Calculated properties

Crystal & Space group & Case & observed & Method & Remark & Result \\
\hline
GeSiCSn & P6_3mc & neutral Sn_Si defect, 32-atom host supercell & - & PBEsol & - & electronic density of states near the Fermi level (within about 0.4 eV) 0.115 states/eV per atom \\
IrNb3 & Pm-3n & - & - & r2SCAN & - & electronic density of states near the Fermi level (within about 0.4 eV) 0.664 states/eV per atom \\
SnFe3 & Fm-3m & - & SnFe3 (P63/mmc): ordered moment = 2.27 μB (single crystal, for Fe, 2 K, SQUID saturation magnetisation per Fe) & PBEsol & - & electronic density of states near the Fermi level (within about 0.4 eV) 0.886 states/eV per atom; spin polarization near the Fermi level -36.79 %; largest on-site spin moment 2.555 Bohr magnetons \\
CsAg4Se3 & P4/mmm & N substituting for Se (4-fold site), 1 in 12 & - & vdW-DF-C09 & - & electronic density of states near the Fermi level (within about 0.4 eV) 0.445 states/eV per atom \\
ZrWSeTe3 & P3m1 & Sb_Zr defect, site fraction 1/4 & - & optB88-vdW & - & electronic density of states near the Fermi level (within about 0.4 eV) 0.379 states/eV per atom \\
ZrSSe & P-6m2 & neutral Zr vacancy (next to 6 S), 24-atom cell & - & PBE+D3(BJ) & - & electronic density of states near the Fermi level (within about 0.4 eV) 0.376 states/eV per atom \\
PtFe2Co3 & Pmm2 & - & - & r2SCAN & - & electronic density of states near the Fermi level (within about 0.4 eV) 0.814 states/eV per atom; spin polarization near the Fermi level -67.30 %; largest on-site spin moment 3.004 Bohr magnetons \\
Ga4Ti5 & P6_3/mcm & neutral V_Ti defect (14-fold site), 36-atom host supercell & - & r²SCAN+SOC & - & electronic density of states near the Fermi level (within about 0.4 eV) 0.948 states/eV per atom \\
tetragonal Fe2As & P4/nmm & neutral As vacancy, 24-atom cell & - & PBE & - & electronic density of states near the Fermi level (within about 0.4 eV) 0.932 states/eV per atom; spin polarization near the Fermi level -41.99 %; cell spin magnetic moment 29.47 Bohr magnetons; largest on-site spin moment 2.618 Bohr magnetons \\
Ge2SiC & P3m1 & neutral Si_Ge defect (next to 3 C and 1 Si), 36-atom host supercell & - & LDA & - & electronic density of states near the Fermi level (within about 0.4 eV) 0.149 states/eV per atom \\
ScGeSbTe4 & R3m & Mg_Sb defect, site fraction 1/4 & - & r²SCAN+rVV10 & - & electronic density of states near the Fermi level (within about 0.4 eV) 0.112 states/eV per atom \\
IrNiPt6Si8 & Cm & - & - & LDA & - & electronic density of states near the Fermi level (within about 0.4 eV) 0.253 states/eV per atom \\
Hg2PI & R3m & Se_P defect, Se doping level: 25% & - & PBE & doubtful & electronic density of states near the Fermi level (within about 0.4 eV) 0.204 states/eV per atom \\
CdSnSbBi & R3m & Al_Cd defect, Al doping level: 25% & - & PBEsol & - & electronic density of states near the Fermi level (within about 0.4 eV) 0.212 states/eV per atom \\
Hf2NbS2Te4 & P3m1 & - & - & LDA & - & electronic density of states near the Fermi level (within about 0.4 eV) 0.457 states/eV per atom \\
Pd4Pt2Si3 & Amm2 & - & - & PBE & doubtful & electronic density of states near the Fermi level (within about 0.4 eV) 0.208 states/eV per atom \\
L11 AgPt & - & Li_Ag defect, Li doping level: 25% & - & LDA & - & electronic density of states near the Fermi level (within about 0.4 eV) 0.410 states/eV per atom \\
InScSnSe4 & F222 & - & - & r2SCAN & - & electronic density of states near the Fermi level (within about 0.4 eV) 0.202 states/eV per atom \\
Co3PdSi4 & R3 & Al substituting for Co, 1 in 12 & - & PBE & - & electronic density of states near the Fermi level (within about 0.4 eV) 0.389 states/eV per atom \\
TiBe12 & C2/m & - & - & PBE & - & electronic density of states near the Fermi level (within about 0.4 eV) 0.213 states/eV per atom \\
ZnNiAs2Te2 & Pmn2_1 & - & - & r2SCAN & - & electronic density of states near the Fermi level (within about 0.4 eV) 0.235 states/eV per atom \\
RuVTiC & P-3m1 & neutral Vac_Ti defect, 32-atom host supercell & - & r2SCAN & - & electronic density of states near the Fermi level (within about 0.4 eV) 0.685 states/eV per atom \\
Cu4CsAs3 & P4/mmm & Sn_As defect (8-fold site), site fraction 1/12 & - & LDA & - & electronic density of states near the Fermi level (within about 0.4 eV) 0.454 states/eV per atom \\
TiVCo2Si2 & Pmn21 & neutral Si-on-Co antisite (site 2 of 2), 24-atom cell & - & optB86b-vdW & - & electronic density of states near the Fermi level (within about 0.4 eV) 0.747 states/eV per atom \\